## ordered Zn₀.₅Cd₀.₅Te in P4̄m2, #115
PBE results
computed VBM–CBM gap: 0.7 eV

## monoclinic hafnium(IV) oxide in P2₁/c, #14, strained +5.4% in shear between [001] and [010]
optB88-vdW results
computed VBM–CBM gap: 4.1 eV
measured: unstrained HfO2 (monoclinic, P21/c): band gap 5.7 eV

## Ag₂TaNbO₆ in R3, #146, (0001) in-plane biaxial strain of +4.5%
PBE results
computed VBM–CBM gap: 1.7 eV

## CdGa₂GeN₄ in I4̄, #82
SCAN results
computed VBM–CBM gap: 1.2 eV

## ordered Ga₀.₅Al₀.₅N in P3m1, #156
PBE0@PBE results
computed VBM–CBM gap: 4.9 eV

## zinc-blende gallium monoarsenide in F4̄3m, #216
GW (G0W0@PBE) results
computed VBM–CBM gap: 1.0 eV
measured: band gap 1.43 eV (sphalerite, at Γ)

## ordered In₁.₅Ga₀.₅O₃ in R3̄, #148
PBE results
computed VBM–CBM gap: 1.2 eV

## Ge₃SO₆ in P2₁/m, #11
PBEsol results
computed VBM–CBM gap: 2.9 eV

## Ba2ZnO3 in C2/c
PBE0@PBE results
computed VBM–CBM gap: 5.4 eV

## AlBNSb in P-6m2
HSE06 results
computed VBM–CBM gap: 0.0 eV

## HfSnO4 in Cmmm, -0.75% biaxial strain in the (001) plane
HSE06@PBE results
computed VBM–CBM gap: 4.2 eV

## MnCoSb₂As₂ in Pm, #6, under 4 GPa pressure
PBE results
computed VBM–CBM gap: 0.0 eV

## TiTa2NbC4 in P2/m, +1.6% uniaxial strain along [010]
r²SCAN results
computed VBM–CBM gap: 0.0 eV

## Sc2GeSiO7 in Cm
mBJ results
computed VBM–CBM gap: 5.9 eV

## HfSiC₂ in P6₃mc, #186, (0001) in-plane biaxial strain of -2.25%
HSE06@PBE results
computed VBM–CBM gap: 1.3 eV

## WSTe in R3m, +1% biaxial strain in the (0001) plane
LDA results
computed VBM–CBM gap: 0.4 eV

## CaScBiTe₂Se₂ in P2/m, #10
HSE06 results
computed VBM–CBM gap: 1.3 eV

## PbSnSeTe in R3m, #160, (0001) in-plane biaxial strain of -3.6%
TPSS results
computed VBM–CBM gap: 0.0 eV

## germanous oxide (GeO), sheet
HSE06@PBE results
computed VBM–CBM gap: 3.7 eV

## ordered Si₀.₅Ge₀.₅O₂ in Cmmm, #65, under uniaxial strain of +3% in the [001] direction, other dimensions fixed
RPBE results
computed VBM–CBM gap: 2.0 eV

## AgCrTe₂ in R3m, #160
PBE+rVV10L+U results
computed VBM–CBM gap: 0.0 eV

## GaAsP₂Se₆ in P2₁, #4, (100) in-plane biaxial strain of +1%
PBE results
computed VBM–CBM gap: 0.5 eV

## 2H-aluminum monophosphide
HSE06 results
computed VBM–CBM gap: 2.8 eV
measured: AlP (zincblende, F-43m): band gap 2.45 eV (298 K, indirect)

## rutile (titanium(IV) oxide), (001) in-plane biaxial strain of +0.5%
GW (G0W0@PBEsol) results
computed VBM–CBM gap: 3.2 eV
measured: unstrained TiO2 (rutile, P42/mnm): band gap 3.03 eV (bulk)

## SbGa₃Al₂N₆ in P3m1, #156
PBE results
computed VBM–CBM gap: 0.0 eV

## rock-salt strontium monoxide
HSE06 results
computed VBM–CBM gap: 4.8 eV
measured: band gap 5.7 eV

## SnSSe in P63mc, -1.5% biaxial strain in the (0001) plane
PBE0@PBE results
computed VBM–CBM gap: 1.9 eV
measured: SnSSe (alloy, P-3m1): band gap 1.59 eV (nanostructure, diffuse reflectance)

## Ni₃Cu₃Al₂ in Pmm2, #25
r²SCAN results
computed VBM–CBM gap: 0.0 eV

## Co₅Pt₂Cu in P3m1, #156
LDA (VWN) results
computed VBM–CBM gap: 0.0 eV

## AgTe2Se in I4/mmm, -4.5% uniaxial strain along [001]
LDA results
computed VBM–CBM gap: 0.0 eV

## ordered Cd₀.₅Zn₀.₅S in P3m1, #156, (0001) in-plane biaxial strain of -2.4%
AM05 results
computed VBM–CBM gap: 1.3 eV

## tetragonal strontium magnesium tungstate, (001) in-plane biaxial strain of -2%
PBEsol results
computed VBM–CBM gap: 3.2 eV
measured: unstrained Sr2MgWO6 (I4/m): optical gap 3.6 eV (onset of absorption, approximate)